DFT results

[MACE-MPA-0 (machine-learned potential)] TaBiSr2O6 in #38: volume = 24.3 Å³ per atom
[DFT (PBE)] Cu2YSiGe in #107: volume = 16.5 Å³ per atom
[CHGNet 0.3.0 (machine-learned potential)] ZnMgO2 in #156, 2 + 2 superlattice: volume = 12.3 Å³ per atom
[DFT (PBE)] PdAgLiO2 in #44: volume = 12.7 Å³ per atom
[DFT (PBEsol)] Cd2ZnMgO4 in #51, 2 + 2 superlattice: volume = 11.6 Å³ per atom
[DFT (PBE)] WMoSrBaO6 in #123, 2 + 2 superlattice: volume = 13.2 Å³ per atom
[PBE+D3(BJ)] ZrBr4 in #13: volume = 32.3 Å³ per atom
[MACE-MPA-0 (machine-learned potential)] Pt2Ru2GeSi3 in #6: volume = 14.9 Å³ per atom
[PET-OMAD-S (machine-learned potential)] GaAlN2 in #115, 2 + 2 superlattice: volume = 10.9 Å³ per atom
[DFT (PBE)] Cd2SeSO8 in #12, 2 + 2 superlattice: volume = 14.5 Å³ per atom
[MACE-MPA-0 (machine-learned potential)] wurtzite AlSb in #186: volume = 29.9 Å³ per atom; vs measured: AlSb (F-43m): volume = 28.86 Å³/atom (diffraction)
[DFT (PBEsol)] InNiCuSb in #4, 2 + 2 superlattice: volume = 17.0 Å³ per atom
[MACE-MPA-0 (machine-learned potential)] Sn2Cu2AuAg in #123, 2 + 2 superlattice: volume = 18.8 Å³ per atom
[rigid-ion Morse (force field)] TiZrSrBaO6 in #6, 1 + 1 superlattice (remark: doubtful): volume = 13.6 Å³ per atom
[MACE-MPA-0+D3(BJ) (machine-learned potential)] Cd2ZnMgSe4 in #7, 2 + 2 superlattice: volume = 26.6 Å³ per atom
[DFT (PBEsol)] CrSiMo2N4 in P-3m1, 2 + 2 superlattice: volume = 8.9 Å³ per atom
[WC] PdNiPt2Si2 in #115, 1 + 1 superlattice: volume = 14.7 Å³ per atom
[DFT (LDA)] Ge4S2TeSe in #6, 2 + 2 superlattice: volume = 21.9 Å³ per atom
[DFT (PBEsol)] MgCdSe2 in I-42d: volume = 27.1 Å³ per atom
[PET-OMat-S (machine-learned potential)] GaAlBiSb in P3m1, 1 + 1 superlattice: volume = 31.9 Å³ per atom
[DFT (PBE)] WNb in #129, 2 + 2 superlattice: volume = 17.0 Å³ per atom
[Stillinger-Weber (force field)] Zn3SSeTe in #8: volume = 23.8 Å³ per atom
[GFN1-xTB (tight binding)] SnSi3 in #156: volume = 24.1 Å³ per atom
[PET-MAD-S 1.6 (machine-learned potential)] NbTaCN in #143, 2 + 2 superlattice: volume = 11.8 Å³ per atom